* rhombohedral NbMoCo10 (space group R-3): PBEsol volume 11.2 Å³ per atom
* PtNi3Al4 (space group Pm), +3% uniaxial strain along [010]: PBE volume 13.2 Å³ per atom
* tetragonal ScSi2VO8 (space group I-4m2): RPBE volume 10.4 Å³ per atom
* tetragonal SrCaVO4 (space group I4mm): LDA volume 11.8 Å³ per atom
* rhombohedral sodium niobate (space group R3c): LDA volume 11.5 Å³ per atom; vs experiment: volume = 11.93 Å³/atom (84 K, diffraction)
* Sn3ZrS4Se4 (space group P-3m1): vdW-DF volume 27.6 Å³ per atom
* tetragonal SnBi2S2Te2 (space group I-4m2): MACE-MPA-0 (machine-learned potential) volume 30.6 Å³ per atom
* rhombohedral SbAlP2 (space group R3m): PET-OMAD-S (machine-learned potential) volume 25.2 Å³ per atom
* CsCl-type HfRu, -1% biaxial strain in the (110) plane: PBEsol volume 16.3 Å³ per atom; vs experiment: unstrained HfRu (Pm-3m): volume = 16.77 Å³/atom (diffraction)
* triclinic silica (space group P1), -2.4% biaxial strain in the (001) plane: PBEsol volume 16.8 Å³ per atom; vs experiment: unstrained SiO2 (P1): volume = 14.74 Å³/atom (diffraction)
* HfTa2NbC4 (space group R3m): r²SCAN volume 11.5 Å³ per atom
* wurtzite ZnTe (space group P63mc): PBE volume 29.4 Å³ per atom; vs experiment: volume = 27.59 Å³/atom (diffraction)
* rhombohedral Sc2In2GaN5 (space group R3m), -1% biaxial strain in the (0001) plane: MACE-MPA-0 (machine-learned potential) volume 11.6 Å³ per atom
* tetragonal magnesium titanate (space group P4mm): PBEsol volume 12.2 Å³ per atom; vs experiment: MgTiO3 (R-3): volume = 10.26 Å³/atom (diffraction)
* PtIrGeSi (space group P4mm): PBEsol volume 14.6 Å³ per atom
* orthorhombic HZO (space group Pban): PET-OMAD-S (machine-learned potential) volume 11.0 Å³ per atom
* orthorhombic Fe3Pt2Ni7 (space group Pmmm): PBE volume 12.0 Å³ per atom
* HfTiNbN3 (space group P-3m1), -1.5% uniaxial strain along [0001]: PET-OMat-S (machine-learned potential) volume 10.7 Å³ per atom
* hexagonal yttrium orthoaluminate (space group P6_3/mmc), +4.5% biaxial strain in the (11-20) plane: PET-OMat-S (machine-learned potential) volume 12.6 Å³ per atom; vs experiment: unstrained YAlO3 (P63/mmc): volume = 12.34 Å³/atom (diffraction)
* trigonal In2AlAs2Sb (space group P3m1), -1.6% biaxial strain in the (0001) plane: MACE-MPA-0 (machine-learned potential) volume 28.7 Å³ per atom
* ScCo2 (space group Fd-3m): SevenNet-0 (machine-learned potential) volume 13.5 Å³ per atom; vs experiment: volume = 13.63 Å³/atom (diffraction)
* trigonal WMoS3Se (space group P3m1), -0.8% biaxial strain in the (0001) plane: PBE+D3(BJ) volume 17.7 Å³ per atom
* trigonal B2AlP2As (space group P3m1), +1.2% uniaxial strain along [0001]: PBE volume 15.5 Å³ per atom
* NiVAs2 (space group Pmn21): PBEsol volume 14.3 Å³ per atom
* SC16 aluminum arsenide: r²SCAN volume 21.1 Å³ per atom; vs experiment: AlAs (F-43m): volume = 22.67 Å³/atom (diffraction)
* face-centered cubic platinum, at 8 GPa: PET-OMAD-S (machine-learned potential) volume 14.6 Å³ per atom; vs experiment: Pt (Fm-3m) at ambient pressure: volume = 15.09 Å³/atom (diffraction)
* rhombohedral CoAuSi4 (space group R-3m), +1.6% biaxial strain in the (10-10) plane: PET-OMAD-S (machine-learned potential) volume 15.1 Å³ per atom
* tetragonal LiCs3BrICl2 (space group P4/mmm): PBEsol volume 42.6 Å³ per atom
* orthorhombic Cd5S3SeTe (space group Imm2): r²SCAN volume 27.9 Å³ per atom
* rhombohedral HfNb3N4 (space group R-3m): PET-MAD-S 1.6 (machine-learned potential) volume 11.0 Å³ per atom
* BaBPF10 (space group P-62m), +0.5% biaxial strain in the (0001) plane: PBE volume 15.6 Å³ per atom
* trigonal TaRuN2 (space group P3m1): PBEsol volume 12.2 Å³ per atom